| crystal | space group | system | theory | remark | result | expt. |
|---|---|---|---|---|---|---|
| Ti2Se | P63/mmc | - | GGA-PBEsol | - | volume per atom 16.9 Å³ per atom | Ti2Se (Pnnm): volume = 16.46 Å³/atom (diffraction) |
| Ta3CoPd2Ge3 | Amm2, orthorhombic | - | MACE-MPA-0 (machine-learned potential) | - | bulk modulus 190 GPa | - |
| Fe6Pt3PdNi2 | P4/mmm, tetragonal | - | HSE | - | average DOS within approximately ±0.4 eV of the Fermi level 0.458 states/eV per atom; electron spin polarization in an energy window around E_F -54.07 %; maximum spin magnetic moment on a single atom 3.391 μ_B | - |
| Y2Pt4ZnGa3 | P-4m2, tetragonal | - | r²SCAN | - | volume per atom 18.2 Å³ per atom | - |
| PbGe3SSe3 | Cm, monoclinic | -1.5% axial strain in the [010] direction | HISS | - | calculated minimum direct band gap 1.113 eV; E(ε) − E(0) 0.876 meV/atom; uniaxial normal stress (compression negative) -0.730 GPa | - |
| beta-ZrSi | Cmcm, orthorhombic | -1% axial strain in the [001] direction | HSE | - | calculated bandgap 0.00 eV | unstrained ZrSi (B27, Pnma): band gap = 0 eV (metallic, no gap) |
| K3Rb3H4Cl2 | C2, monoclinic | - | HSE | - | volume per atom 28.8 Å³ per atom | - |
| SnSi6C2Ge5 | R3m, rhombohedral | at p = 6 GPa | PET-OMAD-S (machine-learned potential) | - | volume per atom 17.6 Å³ per atom | - |
| In2AlPN4 | Pm, monoclinic | - | r²SCAN | - | calculated density 5.142 g/cc; ⟨d_NN⟩ 1.820 angstrom; lattice constant a 5.028 angstrom; lattice parameter b 3.059 angstrom; length of lattice vector c 7.562 angstrom; lattice parameter β (conventional cell) 107.4 ° | - |
| Zr2SiC | P63/mmc, hexagonal | ε_biax = +1% in the (0001) plane | r2SCAN-L | - | average DOS within approximately ±0.2 eV of the Fermi level 0.409 states/eV per atom | - |
| SnPt2Se6 | C2/m, monoclinic | - | r2SCAN+D3(BJ) | - | conduction-band effective mass 0.42 m_e | - |
| PtPd2NiGe4 | Pm | +4.5% uniaxial strain along [001], other dimensions held | HSE | - | calculated bandgap 0.00 eV | - |
| Mo2W5 | R-3m, rhombohedral | lattice fixed to that of Ta2W5 | optB88-vdW | - | calculated bandgap 0.00 eV | - |
| TaNb3Mo3Al | R3, rhombohedral | +1.5% biaxial (11-20) strain at constant perpendicular cell length | r²SCAN | - | ⟨d_NN⟩ 2.645 angstrom; minimum first-shell distance around Mo 2.565 angstrom; longest Mo–neighbour distance in the first coordination sphere 3.210 angstrom | - |
| C6H10Br2N2Pt | P21/c, monoclinic | - | optB88-vdW | - | volume per atom 11.8 Å³ per atom | volume = 12.18 Å³/atom (190 K, diffraction) |
| C6H3F3 | C2/c, monoclinic | - | r2SCAN+D3(BJ) | doubtful | reciprocal of the direction-averaged inverse hole effective mass 5.518 m_e | - |
| ZrO2 | Pnma, orthorhombic | - | GGA-PBEsol | doubtful | reciprocal of the direction-averaged inverse hole effective mass 1.230 m_e | - |
| AuAgCl6 | P312 | at 1 GPa | HSE | - | calculated minimum direct band gap 1.257 eV | - |
| Ti2Zr2O | P4/mmm, tetragonal | - | r²SCAN | - | average DOS within approximately ±0.2 eV of the Fermi level 1.001 states/eV per atom | - |
| Pd4AuCuSn2 | Pmmm | - | SOGGA11 | - | E_form -0.40 eV atom⁻¹ | - |
| SnTeS4 | P2/m, monoclinic | - | N12 | doubtful | reciprocal of the direction-averaged inverse hole effective mass 0.759 m_e | - |
| SrCu3Al2 | P6/mmm, hexagonal | - | SevenNet-0 (machine-learned potential) | - | lowest zone-center optical phonon frequency (negative if imaginary) 66.44 cm-1 | - |
| IrCo3Al4 | P4/mmm, tetragonal | - | r2SCAN+rVV10 | - | E_form -0.68 eV atom⁻¹ | - |
| beta-tetrathiafulvalene (C6H4S4) | - | at p = 1.5 GPa | HSE06+D3 | - | calculated bandgap 2.53 eV | - |